First-principles data

Calculations on Cd₄S₂SeTe in P3m1 (P3m1 chemical order, 30% hetero-pairs) with MACE-MPA-0 (machine-learned potential) yield a volume per atom of 29.8 Å3/atom.
With rVV10, we obtain for HfSTe₃W in P3m1 (constrained to the WMoSTe₃ lattice) an average DOS within approximately ±0.2 eV of the Fermi level of 0.637 states/eV per atom.
Calculations on thortveitite-type In₂O₇Si₂ (+2.25% biaxial strain in (100), no Poisson relaxation) with r²SCAN yield a computed lowest direct bandgap of 2.903 eV.
Experiment gives unstrained AlAs (F-43m) a volume of 22.67 Å³/atom (diffraction). Calculations on wurtzite AlAs (+2.4% isotropic strain within the (101̄0) plane) with GFN1-xTB (tight binding) yield a volume per atom of 22.3 Å3/atom.
Calculations on C₂SiZr in P3m1 (P3m1 chemical order, 38% hetero-pairs) with GLLB-SC yield a hole conductivity effective mass (directional harmonic mean) of 0.653 mₑ.
Calculations on N₂OSiTi in Cc (under uniaxial strain of -1% in the [001] direction) with GGA-PBEsol yield a softest optical mode frequency at q = 0 (negative if unstable) of 148.2 cm^-1.
With GGA-PBEsol, we obtain for Al₆CoCu₄Ru in P2/m (at 1.5 GPa) an a-axis length of 4.877 Å, a lattice parameter b of 4.688 Å, a c lattice constant of 7.029 Å, a ρ of 5.956 g/cm³, an average nearest-neighbor distance of 2.467 Å and a minimum first-shell distance around Al of 2.361 Å.
With PBE+D3(BJ), we obtain for Se₃Sn₂Te in P3m1 a ρ of 6.465 g/cm³, an average nearest-neighbor distance of 2.867 Å, an a-axis length of 3.889 Å, a c lattice constant of 23.61 Å and an average of the 6 shortest interatomic distances from the Sn site of 2.889 Å.